{"compound": "CO2 (carbon dioxide)", "space_group": "Fddd, No. 70", "experimental value": "CO2 (Pa-3): volume 14.82 Å³/atom (150 K, diffraction)", "method": "PBE+D3", "average volume per atom [Å³/atom]": 8}
{"compound": "NiCu2", "space_group": "Fm-3m", "method": "GGA-PBE", "average volume per atom [Å³/atom]": 14}
{"compound": "L12 Fe3Pt", "experimental value": "volume 14.49 Å³/atom (diffraction)", "method": "EAM (force field)", "average volume per atom [Å³/atom]": 12}
{"compound": "Ag3Cu2NiSn2", "space_group": "Pmm2", "system": "-0.5% biaxial strain in the (010) plane", "method": "GGA-PBEsol", "average volume per atom [Å³/atom]": 16}
{"compound": "AuGa3In2As6", "space_group": "P3m1, No. 156", "method": "PET-OMAD-S (machine-learned potential)", "average volume per atom [Å³/atom]": 25}
{"compound": "rutile titanium dioxide", "system": "P = 7.5 GPa", "experimental value": "TiO2 (P42/mnm) at ambient pressure: volume 10.40 Å³/atom (diffraction)", "method": "GGA-PBEsol", "average volume per atom [Å³/atom]": 10}
{"compound": "CoIr", "space_group": "R-3m, No. 166", "system": "-1.2% strain applied along the [0001] axis", "method": "MACE-MPA-0 (machine-learned potential)", "average volume per atom [Å³/atom]": 13}
{"compound": "Sn2Ba2O5S", "space_group": "Pmmm, No. 47", "method": "GGA-PBE", "average volume per atom [Å³/atom]": 17}
{"compound": "Bi2S3 (bismuth sulfide)", "space_group": "R-3m, No. 166", "system": "+1.5% (0001) biaxial strain", "experimental value": "unstrained Bi2S3 (Pnma): volume 25.11 Å³/atom (diffraction)", "method": "optB88-vdW", "average volume per atom [Å³/atom]": 27}
{"compound": "InLiTl2Cl6", "space_group": "P-3m1, No. 164", "system": "P = 6 GPa", "method": "GGA-PBE", "average volume per atom [Å³/atom]": 22}
{"compound": "PtCoRuSi6", "space_group": "Imm2, No. 44", "system": "+1.5% (100) biaxial strain", "method": "GGA-PBEsol", "average volume per atom [Å³/atom]": 15}
{"compound": "tetragonal perovskite barium titanate", "system": "+0.75% (001) biaxial strain", "experimental value": "unstrained BaTiO3 (P4mm): volume 12.81 Å³/atom (298 K, diffraction)", "method": "GGA-PBE", "average volume per atom [Å³/atom]": 14}
{"compound": "4H-SiC", "space_group": "P63mc", "system": "at 12 GPa, started as P63mc (form 1)", "experimental value": "SiC (R3m) at ambient pressure: volume 10.36 Å³/atom (diffraction)", "method": "AM05", "average volume per atom [Å³/atom]": 10}
{"compound": "In4CuAg3", "space_group": "Pmm2, No. 25", "system": "-0.75% (001) biaxial strain", "method": "GGA-PBE", "average volume per atom [Å³/atom]": 21}
{"compound": "2H-YCuO2", "space_group": "P63/mmc", "method": "GGA-PBEsol", "average volume per atom [Å³/atom]": 15}
{"compound": "Cd3Be3SSe5", "space_group": "P3m1", "system": "-4.5% biaxial strain in the (0001) plane", "method": "PET-MAD-S 1.6+D3(BJ) (machine-learned potential)", "average volume per atom [Å³/atom]": 20}
{"compound": "TiBr4 (titanium tetrabromide)", "space_group": "C2/c, No. 15", "experimental value": "TiBr4 (Pa-3): volume 35.67 Å³/atom (diffraction)", "method": "r2SCAN+D3(BJ)", "average volume per atom [Å³/atom]": 29}
{"compound": "TaLi2SbO6", "space_group": "C2/m, No. 12", "method": "PET-OMat-S (machine-learned potential)", "average volume per atom [Å³/atom]": 12}
{"compound": "ordered Sn0.25Ge0.75", "space_group": "P3m1, No. 156", "system": "-0.8% (0001) biaxial strain", "method": "LDA", "average volume per atom [Å³/atom]": 24}
{"compound": "IrMoGe2", "space_group": "P2_1, No. 4", "method": "GGA-PBEsol", "average volume per atom [Å³/atom]": 15}
{"compound": "InAg2", "space_group": "R-3m, No. 166", "method": "GGA-PBEsol", "average volume per atom [Å³/atom]": 19}
{"compound": "InY3N4", "space_group": "I4/mmm, No. 139", "method": "GGA-PBEsol", "average volume per atom [Å³/atom]": 14}
{"compound": "ZrVW", "space_group": "Imma", "method": "PET-OMat-S (machine-learned potential)", "average volume per atom [Å³/atom]": 18}
{"compound": "ordered Hf0.8Zr0.2N", "space_group": "R-3m, No. 166", "method": "GGA-PBEsol", "average volume per atom [Å³/atom]": 11}
{"compound": "Li2Sn", "space_group": "Fm-3m", "method": "r²SCAN", "average volume per atom [Å³/atom]": 23}
{"compound": "rock-salt ZnTe", "space_group": "Fm-3m", "experimental value": "ZnTe (F-43m): volume 28.22 Å³/atom (diffraction)", "method": "r²SCAN", "average volume per atom [Å³/atom]": 24}
{"compound": "AlPO4", "space_group": "P63mc", "system": "+2.4% biaxial strain in the (0001) plane", "experimental value": "unstrained AlPO4 (P3121): volume 12.86 Å³/atom (diffraction)", "method": "PET-OMAD-S (machine-learned potential)", "average volume per atom [Å³/atom]": 18}
{"compound": "ordered GeS0.25Se0.75", "space_group": "Pm, No. 6", "system": "-1% strain applied along the [100] axis", "method": "r2SCAN+rVV10", "average volume per atom [Å³/atom]": 23}
{"compound": "corundum-type indium oxide", "space_group": "R-3c, No. 167", "system": "-3% strain applied along the [0001] axis", "experimental value": "unstrained In2O3 (R-3c): volume 12.61 Å³/atom (diffraction)", "method": "GGA-PBEsol", "average volume per atom [Å³/atom]": 13}
{"compound": "PdNiGeSi", "space_group": "Pm", "method": "GGA-PBE", "average volume per atom [Å³/atom]": 14}
{"compound": "Fe2Ni", "space_group": "I4/mmm", "method": "MEAM (force field)", "average volume per atom [Å³/atom]": 12}
{"compound": "ordered Zr0.5Ti0.5Se2", "space_group": "P-3m1, No. 164", "experimental value": "Zr0.5Ti0.5Se2 (P2/m): volume 23.13 Å³/atom (diffraction)", "method": "PBE+D3(BJ)", "average volume per atom [Å³/atom]": 22}